Computed values

| Formula | Space group | System | Theory | Result | measured |
|---|---|---|---|---|---|
| hcp Ni | P6_3/mmc, hexagonal | - | DFT-LDA | average DOS within approximately ±0.2 eV of the Fermi level 1.922 states/eV per atom; average v_F 2.046 10⁵ m/s; spin polarization near the Fermi level -83.32 %; maximum atom-resolved spin moment 0.623 Bohr magnetons; ΔE vs. FCC 27.46 meV/atom | Ni (Fm-3m): ordered moment 0.6 μB (for Ni, reduced to saturation at 0 K) |
| C2SeSnTi4 | P-6m2, hexagonal | - | v2-sregTM | average DOS within approximately ±0.2 eV of the Fermi level 0.447 states/eV per atom | - |
| CoFe6Si | P4/mmm, tetragonal | (110) in-plane biaxial strain of +1% | DFT (r2SCAN) | average DOS within approximately ±0.2 eV of the Fermi level 0.635 states/eV per atom; spin polarization near the Fermi level -45.35 %; maximum atom-resolved spin moment 2.566 Bohr magnetons | - |
| CSc2 | P-3m1, trigonal | at a pressure of 8 GPa | DFT (r2SCAN) | average DOS within approximately ±0.2 eV of the Fermi level 0.691 states/eV per atom; average v_F 2.184 10⁵ m/s | - |
| Co4Ta5W | P4/mmm, tetragonal | same cell size and shape as Ta5WMo4 | GAM | average DOS within approximately ±0.2 eV of the Fermi level 0.639 states/eV per atom; spin polarization near the Fermi level 41.35 %; maximum atom-resolved spin moment 1.788 Bohr magnetons | - |
| NW | Pnma, orthorhombic | - | DFT (PBEsol) | average DOS within approximately ±0.2 eV of the Fermi level 0.399 states/eV per atom; arithmetic mean of the Voigt and Reuss shear moduli 237.4 GPa; E_VRH 594.5 GPa; ν_H 0.252; polycrystalline longitudinal sound velocity 6.586 km s⁻¹; v_t (polycrystal) 3.792 km s⁻¹ | NW (phase not stated): Young's modulus 390 GPa (single crystal) |
| MnCoZn2 | I4/mmm | at 3 GPa | r²SCAN+rVV10 | average DOS within approximately ±0.2 eV of the Fermi level 0.268 states/eV per atom; average v_F 7.180 10⁵ m/s; spin polarization near the Fermi level -9.53 %; maximum atom-resolved spin moment 3.624 Bohr magnetons | - |
| AlCu5 | P2/m, monoclinic | - | HSE12s | average DOS within approximately ±0.2 eV of the Fermi level 0.199 states/eV per atom | - |
| CSi3Sn4 | Amm2, orthorhombic | - | DFT (PBEsol) | average DOS within approximately ±0.2 eV of the Fermi level 0.111 states/eV per atom | - |
| B27-BTi | - | (010) in-plane biaxial strain of +1.2% | mBEEF | average DOS within approximately ±0.2 eV of the Fermi level 0.480 states/eV per atom | - |
| CoSi2Zr2 | C2/m, monoclinic | ε = +1.5% along [001], all other strain components zero | DFT (r2SCAN) | average DOS within approximately ±0.2 eV of the Fermi level 0.677 states/eV per atom; strain energy 3.208 meV/atom; σ_uniaxial (tensile > 0) 4.320 GPa | - |
| Al4Ru5Ti | P4/mmm, tetragonal | at a pressure of 10 GPa | MS-PBEl | average DOS within approximately ±0.2 eV of the Fermi level 0.697 states/eV per atom | - |
| C2GePTi4 | P-6m2, hexagonal | ε = +1% along [11-20], all other strain components zero | MS-B86bl | average DOS within approximately ±0.2 eV of the Fermi level 0.378 states/eV per atom | - |
| cubic MoC | Fm-3m | - | GW (G₀W₀@PBE) | average DOS within approximately ±0.2 eV of the Fermi level 0.623 states/eV per atom; average v_F 5.973 10⁵ m/s | - |
| Fe4Ga | I4/m | - | optB88-vdW | average DOS within approximately ±0.2 eV of the Fermi level 0.859 states/eV per atom; spin polarization near the Fermi level -17.66 %; maximum atom-resolved spin moment 2.163 Bohr magnetons | - |
| AgSbTe2 | Cmmm | - | DFT (PBEsol) | average DOS within approximately ±0.2 eV of the Fermi level 0.410 states/eV per atom; average v_F 8.018 10⁵ m/s; total energy with respect to the Amm2 structure 6.75 meV/atom | - |